Computed values

zinc nickel oxide ZnNi3O6 in R3, No. 146, transition: Curie by r²SCAN+U linear response -> mean-field Curie temperature by linear response 126 K, Curie-Weiss temperature by linear response 21 K, magnon bandwidth by linear response 290 meV, spin-wave stiffness by linear response 117 meV Å²
CaWO4 in I41/amd by r²SCAN -> density 5.30 g/cm³, cohesive energy 6.37 eV/atom [experimental value: CaWO4 (I41/a): density = 6.062 g/cm³ (293 K)]
Gd-Fe-Al compound Gd2Fe9Al8 in R-3m, No. 166 by r²SCAN -> volume 15 Å³/atom
lithium lutetium magnesium selenide LiLuMgSe3 in R3m, No. 160 by HSE -> computed least direct gap 3.75 eV
titanium oxide TiO2 in C2/m, No. 12 by r²SCANh -> formation energy -3.3 eV/atom [experimental value: TiO2 (P42/mnm): formation enthalpy = -943.9 kJ/mol, or -3.261 eV/atom (298 K, CODATA review of thermochemical data)]
Mn-Fe-Ir compound Mn4FeIr in Cmmm, No. 65 by r²SCAN -> largest atomic moment 3.70 μB, magnetisation 0.00 T, size of the spin polarisation at Fermi level 0.0 %, lead of parallel spins over the best other order -309 meV per magnetic atom
alpha-SrTa2O6 by G0W0@r²SCAN -> computed excess of the least direct gap over the band gap by G0W0, before the exciton 0.00 eV
LuThTeBr5 in Pm, No. 6 by rev-vdW-DF2 -> magnetic moment 0.0 μB/atom